Calculations on tetragonal Pd₂Co₃Pt₂Ni (space group I4̄m2) (+1.5% biaxial (100) strain at constant perpendicular cell length) with GGA-PBEsol yield a magnetic moment of 0.99 μB per atom.
With r²SCAN, we obtain for rhombohedral Tl₃TeO₃F₃ (space group R3) a lattice constant c of 17.55 Å, a density of 7.338 g/cm³ and a mean distance to the nearest neighbour of 2.163 Å.
With PET-OMAD-S+D3(BJ) (machine-learned potential), we obtain for AsSe (space group P21/c) (at 4 GPa) a volume of 20.3 Å³ per atom. Experimentally, AsSe (P21/c) at ambient pressure has a volume of 26.63 Å³/atom (diffraction).
With GGA-PBEsol, we obtain for monoclinic Ge₆Se₅Te (space group C2/m) (+1% uniaxial deformation along [010]) a computed band gap of 0.00 eV.
With GGA-PBEsol, we obtain for monoclinic Ir₃AgCu₄ (space group Cm) (under biaxial strain of +1% in the (001) plane) a density of states within about 0.2 eV of the Fermi level of 1.052 states/eV per atom, an energy relative to the unstrained cell of 2.436 meV/atom and a mean in-plane stress, positive in tension of 2.856 GPa.
With GGA-PBEsol, we obtain for monoclinic Tl₂CuMnCl₆ (space group C2/m) (120° spin spiral) (remark: doubtful) an energy relative to the parallel start of 79.49 meV per Mn atom.
With GGA-PBEsol, we obtain for monoclinic Ag₃Rh₃Ir₆Al₄ (space group Cm) (P = 6 GPa) a volume of 14.0 Å³ per atom.
With HSE, we obtain for tetragonal K₂AgBr₇ (space group I4/mmm) a computed smallest direct gap of 1.278 eV and a hole mass (harmonic mean over directions) of 0.508 m_e.
With vdW-DF3-opt1, we obtain for A15 V₃Ge (space group Pm3̄n) (+1.5% uniaxial deformation along [110]) a density of states within about 0.2 eV of the Fermi level of 1.515 states/eV per atom, an energy relative to the unstrained cell of 0.359 meV/atom and a uniaxial stress, positive in tension of 1.873 GPa.
Calculations on CuAlF5 (space group Immm) with r²SCAN yield a largest spin moment on one atom of 0.824 μB and a median energy of the optical transitions of 14.74 eV.
With r²SCAN, we obtain for monoclinic Bi₂AlS₄I (space group C2/m) (under biaxial strain of -2% in the (001) plane) a volume of 25.9 Å³ per atom.
Calculations on monoclinic C₁₀H₆Ga₂F₄N₄ (space group C2/m) with SCAN0 yield a computed smallest direct gap of 5.870 eV.
Calculations on C4H10Se (space group P1) (+1.5% biaxial strain in the (010) plane) with r²SCAN+D3(BJ) yield a lattice constant a of 5.056 Å, a density of 1.608 g/cm³, a mean distance to the nearest neighbour of 1.142 Å, a shortest distance from C to its first shell of neighbours of 1.090 Å and a longest distance from C to its first shell of neighbours of 1.095 Å.
Calculations on tetragonal Fe₂B (space group I4/mcm) (P = 4.5 GPa) with GGA-PBEsol yield a volume of 8.5 Å³ per atom. In experiments on Fe2B (I4/mcm) at ambient pressure, the volume is 9.24 Å³/atom (diffraction).
Calculations on tetragonal InGa₂ (space group I4/mmm) (under biaxial strain of +3% in the (001) plane) with PET-OMat-S (machine-learned potential) yield a volume of 22.6 Å³ per atom.
With SG4, we obtain for tetragonal Mg₂TiPb (space group P4/mmm) (cell parameters taken from Mg₂TiHg) an elastic Debye temperature of 354.2 K.
Calculations on orthorhombic HfWTi₂Si₄ (space group Pmm2) with MS-B86bl yield a volume of 15.5 Å³ per atom.
Calculations on trigonal Ca₆SO₂I₆ (space group P3̄1m) with vdW-DF-cx yield a volume of 27.7 Å³ per atom.
With GGA-PBEsol, we obtain for orthorhombic La₂Mn₂O₅ (space group Pbam) a computed band gap of 0.00 eV.
With r²SCAN+D3(BJ), we obtain for Ta3ReS6Se2 (space group Imm2) (+1.5% biaxial strain in the (010) plane) a volume of 20.0 Å³ per atom.
Calculations on orthorhombic Tl₂PdF₃Br (space group Amm2) (+6.75% shear deformation between [001] and [100]) with GLLB-SC (remark: doubtful: the differences between the cells may be largely numerical noise or rounding) yield an electron effective mass of 1.39 electron masses.
Calculations on triclinic C₁₄H₄S₁₂ (space group P1̄) with rVV10 (remark: doubtful) yield an electron effective mass of 2.46 electron masses.
With r²SCAN, we obtain for orthorhombic Ca₂In (space group Cmcm) (remark: doubtful: the cell's symmetry or starting geometry may have kept it from a lower structure) a lattice constant a of 3.856 Å, a lattice constant b of 18.52 Å, a lattice constant c of 5.550 Å, a density of 3.267 g/cm³, a mean distance to the nearest neighbour of 3.299 Å and a shortest distance from In to its first shell of neighbours of 3.298 Å.
With DFT-LDA, we obtain for orthorhombic RhPd₃ (space group Cmmm) a density of states within about 0.2 eV of the Fermi level of 1.859 states/eV per atom and a mean Fermi velocity of 2.695 10⁵ m/s.
Calculations on orthorhombic GaAlBi₂ (space group Pmm2) (under biaxial strain of +3% in the (001) plane) with r²SCAN yield a longest distance from Ga to its first shell of neighbours of 2.785 Å and a strain normal to the (001) plane of -2.982 %.
Calculations on Ag3TlGa2Te6 (space group I-4) with OFR2 (remark: doubtful: it includes the strain energy of another functional's geometry) yield a formation energy of -0.22 eV per atom.
Calculations on orthorhombic HgZn₄S₃Se₂ (space group Imm2) with PET-OMat-S (machine-learned potential) yield a formation energy of -0.63 eV per atom.
Calculations on tetragonal Sn₃Ge₃Se₅Te (space group P4mm) (under biaxial strain of +1.6% in the (001) plane) with HSE yield a volume of 26.8 Å³ per atom.
Calculations on C2H4N2S2 (space group P21/c) (at 2 GPa) with r²SCAN+D3(BJ) (remark: without LO-TO splitting) yield a highest zone-center phonon of 3185 cm⁻¹.
With r²SCAN, we obtain for W3MoO12 (space group I4mm) (+2.4% uniaxial strain along [100]) (remark: doubtful: two programs disagree under PBEsol) a reflectance at 589 nm of 25.36 %, a refractive index at 589 nm of 2.928 and an extinction coefficient at 589 nm of 0.511.
With PET-OMat-S (machine-learned potential), we obtain for orthorhombic Zn₂SSe (space group Pmn2₁) a formation energy of -0.76 eV per atom.
With TASK, we obtain for monoclinic InGaB₄As₆ (space group Cm) (-1% uniaxial deformation along [001]) a computed band gap of 0.79 eV.